Computed values

Calculations on Sc<sub>3</sub>In<sub>2</sub>N<sub>5</sub>(100) surface (C2/m) (t<sub>film</sub> = 13.8 Å) with PBEsol yield a work function of 5.1 eV.
Calculations on a substitutional P impurity in Si (R-3m) (-2.4% biaxial strain in the (111) plane, 1/32 doping) with PBEsol yield a substitutional energy of 0.0 eV.
With LDA, we obtain for the (100) surface of KLaTi2O6 (I-42m) (5.5 Å film) an EA of 2.3 eV.
With SevenNet-0 (machine-learned potential), we obtain for Pt<sub>3</sub>NiS<sub>4</sub>(110) surface (Pmmm) (t<sub>film</sub> = 6.0 Å) a γ<sub>surf</sub> of 0.4 J/m^2.
With PBEsol, we obtain for LaYO3 (P3m1) a cell parameter a of 3.782 Å, a lattice parameter c of 5.918 Å, a density of 6.246 g/cc, a mean nearest-neighbour (NN) spacing of 2.309 Å and a minimum atomic pair distance r<sub>min</sub> of 2.202 Å.
In experiments on SiC (phase not stated), the formation enthalpy is -65.3 kJ/mol (298 K). Calculations on 2H-SiC with PBE yield an enthalpy of formation of -0.3 eV atom⁻¹.
Calculations on Cs<sub>2</sub>O(11-20) surface (R-3m) (t<sub>film</sub> = 4.3 Å) with r2SCAN (remark: doubtful: it includes the strain energy of another functional's geometry) yield a γ<sub>surf</sub> of 0.1 J/m^2.
Calculations on neutral interstitial Hf in Hf<sub>3</sub>Ni<sub>2</sub>Si<sub>3</sub> (Cmcm) (48 atoms/cell) with r2SCAN+rVV10 yield an electronic density of states near the Fermi level (within about 0.4 eV) of 0.446 states/eV per atom.
Calculations on Ta<sub>2</sub>Nb<sub>2</sub>CN<sub>3</sub>(11-20) surface (P3m1) (t<sub>film</sub> = 6.0 Å) with PBE yield an electronic density of states near the Fermi level (within about 0.2 eV) of 0.567 states/eV per atom.
Calculations on a sheet of TiPtSe<sub>2</sub>Te<sub>2</sub> (Pm) (1 layer thick) with LDA yield an electronic density of states near the Fermi level (within about 0.2 eV) of 0.343 states/eV per atom.
With HSEsol, we obtain for the (100) surface of SnSi2Ge3 (I-4m2) (6.1 Å film, hydrogen-capped) a calculated VBM–CBM gap of 1.7 eV.
When the (110) surface of AlSb (F-43m) is measured, the ionisation energy is 5.22 eV ((110) face). With r2SCAN, we obtain for AlSb(110) surface (F-43m) (t<sub>film</sub> = 8.8 Å) an E<sub>vac</sub> − E<sub>VBM</sub> of 5.1 eV.
Calculations on GaBP<sub>2</sub>(11-20) surface (P3m1) (t<sub>film</sub> = 3.5 Å) with PBEsol yield a mean nearest-neighbour (NN) spacing of 1.972 Å, a slab thickness between the outermost nuclei of 2.439 Å and a minimum atomic pair distance r<sub>min</sub> of 1.862 Å.
Experimentally, Mg0.5Zn0.5O (alloy) has a band gap of 4.5 eV (film). Calculations on MgZnO<sub>2</sub> (R-3m) with HSE06@PBE yield a calculated VBM–CBM gap of 4.5 eV.
With PBEsol, we obtain for Ti<sub>2</sub>CrN<sub>3</sub> (Immm) a magnetization M of 0.3 μ_B/atom.
With PBE+D3(BJ), we obtain for TiIrBr6 (C2) an atomic volume of 27 Å3/atom.
With r2SCAN, we obtain for TaNbP<sub>2</sub>(010) surface (Pc) (t<sub>film</sub> = 4.7 Å) a γ<sub>surf</sub> of 2.1 J/m^2.
Calculations on the (11-20) surface of TiSiC2 (P3m1) (8.1 Å film) with HSEsol yield a calculated VBM–CBM gap of 1.8 eV.
Calculations on Ru(111) surface (Fm-3m) (t<sub>film</sub> = 13.2 Å) with r2SCAN yield an electronic density of states near the Fermi level (within about 0.2 eV) of 1.279 states/eV per atom.
Calculations on Zn6SeSTe4 (C222) with PET-OMAD-S (machine-learned potential) yield an enthalpy of formation of -0.5 eV atom⁻¹.
With PBEsol, we obtain for beta-NaFeO2-type LiGaS<sub>2</sub>(010) surface (t<sub>film</sub> = 15.8 Å) an E<sub>vac</sub> − E<sub>VBM</sub> of 6.4 eV.
Calculations on Bi substituting for Sn in GeSiCSn (R3m) (1 in 7) with MACE-MPA-0 (machine-learned potential) yield a substitutional energy of 0.9 eV.
With PBE+D3(BJ), we obtain for In<sub>2</sub>BiGaO<sub>6</sub> (R3) (remark: doubtful: it includes the strain energy of another functional's geometry) an enthalpy of formation of -1.6 eV atom⁻¹.
Calculations on TiMoN(110) surface (I4<sub>1</sub>md) (t<sub>film</sub> = 7.4 Å) with r2SCAN+D3(BJ) yield a γ<sub>surf</sub> of 3.4 J/m^2.